DFT results

compound  space group  system  functional  computed smallest direct gap [eV]  experiment
chalcopyrite BeN2Si  -  +1.2% uniaxial strain along [001]  DFT (PBE)  3.641  -
HfS2  Pa-3, cubic  -  PBE+D3(BJ)  0.663  -
HgPbS2  R3m, rhombohedral  -  DFT (r2SCAN)  0.697  -
BaCdO6Sn2  R3, rhombohedral  -  DFT (PBE)  1.440  -
BaF8PbSn2  -  free-standing 2D crystal  PBE+D3(BJ)  4.369  -
Cd3HgSe5Zn  Cm, monoclinic  -  hybrid DFT (HSE06)  1.235  -
ordered Ga0.25Al0.75N  Cm, monoclinic  on the lattice of InAl3N4  DFT (PBE)  2.701  Ga0.25Al0.75N (alloy, wurtzite, P63mc): band gap = 5.25 eV (film, 300 K, deep-UV photoluminescence)
MoO3  -  free-standing 2D crystal  HSE03  3.860  -
zincblende CdTe  -  -  hybrid DFT (HSE06)  1.376  band gap = 1.45 eV (bulk)
AlIn5P6  P-4m2, tetragonal  +2.4% uniaxial strain along [001], other dimensions held  HSE06@PBE  1.230  -
GeSi13  Cm, monoclinic  -3% biaxial strain in the (001) plane  HSE06@PBE  1.573  -
ordered GaSe0.25S0.75  P3m1, trigonal  -0.75% biaxial strain in the (0001) plane  PBE0@PBE  3.065  -